Computed values

zincblende zinc monosulfide (F-43m, cubic), Rh atom occupying a Zn lattice site, with 6.25% rhodium / HISS / theoretical largest energy gap near the Fermi level: 2.836 eV / theoretical HOMO-LUMO energy gap ΔE_HL: 2.836 eV / total spin moment m_s of the cell: 3 μB / max. atomic spin moment m_s: 1.996 μB [measured: undoped ZnS (sphalerite, F-43m): band gap = 3.6 eV]
sillimanite (Al2SiO5) (Pnma, orthorhombic), As atom occupying a Si lattice site, 1 of 4 replaced / HISS / theoretical largest energy gap near the Fermi level: 2.838 eV / theoretical HOMO-LUMO energy gap ΔE_HL: 2.507 eV / total spin moment m_s of the cell: 1 μB / max. atomic spin moment m_s: 0.205 μB [measured: undoped Al2SiO5 (Pnma): band gap = 9.1 eV (single crystal, XPS valence edge plus core-level electron energy loss onset)]
NbMo2Se6, neutral Nb on the Mo site (site 2 of 2) in a sheet, supercell of 27 atoms / BEEF-vdW (remark: doubtful: the moment doesn't fit the electron count, so bands are partly filled on this k-mesh) / theoretical largest energy gap near the Fermi level: 1.101 eV / theoretical HOMO-LUMO energy gap ΔE_HL: 0.000 eV
InNbO4 (P2/c), Ga substituting for Nb, 1 in 4 / DD-RSH-CAM (remark: doubtful) / theoretical largest energy gap near the Fermi level: 4.125 eV
CaGe2O5 (P-1, triclinic), Ti atom occupying a Ge lattice site (site 2 of 3), 1 of 12 replaced / DD-r2SCANH / theoretical largest energy gap near the Fermi level: 6.177 eV / theoretical HOMO-LUMO energy gap ΔE_HL: 6.177 eV
K2PdO2 (Cmc21) / DFT (LDA) / theoretical largest energy gap near the Fermi level: 1.376 eV / theoretical HOMO-LUMO energy gap ΔE_HL: 1.376 eV
ZnPS3, neutral vacancy on the P sublattice in a sheet, supercell of 30 atoms / HISS (remark: doubtful) / theoretical largest energy gap near the Fermi level: 1.585 eV
4H-germanium carbide, neutral vacancy on the Ge sublattice (site 2 of 2), supercell of 32 atoms / B1WC / theoretical largest energy gap near the Fermi level: 1.101 eV / theoretical HOMO-LUMO energy gap ΔE_HL: 0.000 eV
ZrSn3S8 (P3m1, trigonal) / RS-DDH / theoretical largest energy gap near the Fermi level: 2.061 eV / theoretical HOMO-LUMO energy gap ΔE_HL: 2.061 eV
ordered WS1.5Te0.5, Bi atom occupying a W lattice site (next to 5 S and 1 Te) in a sheet, 1 of 12 replaced / HISS / theoretical largest energy gap near the Fermi level: 0.836 eV / theoretical HOMO-LUMO energy gap ΔE_HL: 0.836 eV / total spin moment m_s of the cell: 1 μB / max. atomic spin moment m_s: 0.358 μB
Ag3TeSe3Br (R3m, rhombohedral) / AM05 / theoretical largest energy gap near the Fermi level: 0.575 eV / theoretical HOMO-LUMO energy gap ΔE_HL: 0.575 eV
LiCaN (P4_2/mmc, tetragonal), neutral H in an interstitial position, supercell of 24 atoms / hybrid DFT (HSE06) / theoretical largest energy gap near the Fermi level: 1.773 eV / theoretical HOMO-LUMO energy gap ΔE_HL: 0.000 eV
beta-gallium monosulfide (P6_3/mmc, hexagonal), Fe atom occupying a Ga lattice site, 1 of 16 replaced / hybrid DFT (HSE06) (remark: doubtful) / theoretical largest energy gap near the Fermi level: 0.933 eV [measured: undoped GaS (beta polytype, hexagonal, P63/mmc): band gap = 2.53 eV (300 K, photomodulated reflectance)]
Cs2PdSeTe (Imm2, orthorhombic), neutral Cs self-interstitial, supercell of 35 atoms / DFT (r2SCAN) / theoretical largest energy gap near the Fermi level: 1.074 eV / theoretical HOMO-LUMO energy gap ΔE_HL: 0.000 eV
Pb2SeO4F2 (C2/c, monoclinic) / DFT-PBEsol / theoretical largest energy gap near the Fermi level: 2.955 eV / theoretical HOMO-LUMO energy gap ΔE_HL: 2.955 eV
Ag3SbSe3 (R-3, rhombohedral), neutral He in an interstitial position, supercell of 28 atoms / r2SCAN0 / theoretical largest energy gap near the Fermi level: 1.686 eV / theoretical HOMO-LUMO energy gap ΔE_HL: 1.686 eV